DFT results

Ba2La2ZnW2O12 (R-3) by r²SCAN → volume 13.5 Å³ per atom
CuCdAlTe3 (Cm) by HSEsol → volume 29.0 Å³ per atom
La2HgS4 (I-42d) by r²SCAN → volume 28.6 Å³ per atom
SiTeS (P2_1/c) by GGA-PBEsol → volume 28.9 Å³ per atom
LaAg8Al4 (I4/mmm) by r²SCAN → volume 18.1 Å³ per atom
NbNi3 (Pmmn) by r²SCAN → volume 12.0 Å³ per atom; vs measured: volume 12.44 Å³/atom (diffraction)
HfTe3 (P2_1/m) by rev-vdW-DF2 → volume 28.8 Å³ per atom
Pu2Si3 (Fmmm) by r²SCAN → volume 22.1 Å³ per atom
Fe5Co2 (R-3m) by r²SCAN → volume 11.5 Å³ per atom
Fe13Ge3 (Pm-3m) by OFR2 → volume 11.4 Å³ per atom
SrDy2O4 (Fd-3m) by r²SCAN → volume 16.7 Å³ per atom
Pd2AsSe (P2_1/c) by r²SCAN → volume 18.2 Å³ per atom